## Mo4Pt intermetallic (space group R-3m)
DFT-HSE06 results
average volume per atom: 15 Å^3/atom

## Nb3Au intermetallic (space group P4/mmm)
DFT-HSE06 results
density of states within about 0.2 eV of the Fermi energy: 0.621 states/eV per atom
average Fermi velocity: 5.078 10⁵ m/s

## rocksalt gallium nitride
vdW-DF3-opt2 results
average volume per atom: 10 Å^3/atom
experiment: GaN (P63mc): volume = 11.52 Å³/atom (diffraction)

## LiHgSeI (space group R3m)
PET-OMat-S (machine-learned potential) results
lowest ω_opt(Γ) (< 0 if imaginary): 24.67 cm-1

## ScPt3Al2 intermetallic (space group P4/mmm)
PET-MAD-S 1.6 (machine-learned potential) results
remark: doubtful: the cell is unstable against strain in DFT
elastic constant C11: 140.6 GPa
elastic constant C12: 175.9 GPa
elastic constant C13: 144.0 GPa
elastic constant C33: 233.1 GPa
elastic constant C44: 78.84 GPa

## CuPt-ordered GaAlAs2, +1.5% biaxial strain parallel to (0001), zero out-of-plane strain
GW (G0W0 from HSE06) results
computed band gap Eg: 1.8 eV

## ReSSe (space group P-3m1)
optB88-vdW results
remark: without LO-TO splitting
highest-frequency Γ mode without LO–TO splitting: 361 cm-1

## V2Sn intermetallic (space group I4/mmm), +2% biaxial strain parallel to (100), zero out-of-plane strain
DFT-PBEsol results
computed band gap Eg: 0.0 eV

## Sc3Ru2Cd intermetallic (space group P4/mmm)
DFT-r2SCAN results
remark: without LO-TO splitting
highest-frequency Γ mode without LO–TO splitting: 305 cm-1

## WNi3 (space group Pm-3m)
HISS results
magnetic moment per atom: 0.5 μB per atom

## Ba3Ti2S7 (space group I4/mmm), at 2 GPa
optB88-vdW results
average volume per atom: 24 Å^3/atom

## InAl3P2Sb2 (space group C2)
DFT-HSE06 results
remark: doubtful: it includes the strain energy of another functional's geometry
ΔEf: -0.4 eV/atom

## Hf2TiSiO8 (space group I-4m2)
DFT-r2SCAN results
highest zone-center phonon frequency of the computed cell: 974.7 cm-1
enthalpy of mixing ΔH_mix from the I41/amd end members HfSiO4 and HfTiO4: 11.80 meV atom⁻¹

## NaMgBN2 (space group I-4m2), -2.25% axial strain along [001] at fixed cross-section
DFT-r2SCAN results
lowest ω_opt(Γ) (< 0 if imaginary): 176.1 cm-1
direction-averaged optical dielectric constant: 2.918
isotropically averaged refractive index n(λ → ∞): 1.708
optical birefringence (extraordinary minus ordinary): 0.204

## zinc indium selenide (space group P-42m), +2% biaxial strain parallel to (001)
r2SCAN+D4 results
average volume per atom: 27 Å^3/atom
experiment: unstrained ZnIn2Se4 (I-4): volume = 26.60 Å³/atom (diffraction)

## SrLaF5 (space group C2/c)
DFT-HSE06 results
effective mass of electrons: 0.69 m₀

## NbCu5 intermetallic (space group Cmmm)
DFT (LDA) results
density of states within about 0.2 eV of the Fermi energy: 0.414 states/eV per atom

## HP-bismuth oxide
DFT-r2SCAN results
cell length a: 7.803 Å
c: 6.085 Å
mass density: 9.645 g/cm^3
mean nearest-neighbor separation: 2.122 Å
experiment: Bi2O3 (α (bismite), P21/c): density = 9.371 g/cm³ (298 K, X-ray density)

## Li2ClBr (space group I-42d)
DFT (LDA) results
direction-averaged optical dielectric constant: 2.696
isotropically averaged refractive index n(λ → ∞): 1.642
optical birefringence (extraordinary minus ordinary): 0.002

## ZrTa2PdZn2 intermetallic (space group I4mm)
PET-MAD-S 1.6 (machine-learned potential) results
average volume per atom: 17 Å^3/atom

## RbICl2 (space group P63/mmc)
DFT-r2SCAN results
harmonic mean of the directional hole effective masses: 2.235 m₀

## lead tin selenide PbSn3Se4 (space group Cmmm)
DFT-r2SCAN results
average volume per atom: 28 Å^3/atom

## barium lithium silver arsenide Ba4Li3AgAs4 (space group Imm2)
HISS+SOC results
computed band gap Eg: 1.4 eV

## TaVC2 (space group P4/mmm)
DFT-r2SCAN results
average volume per atom: 10 Å^3/atom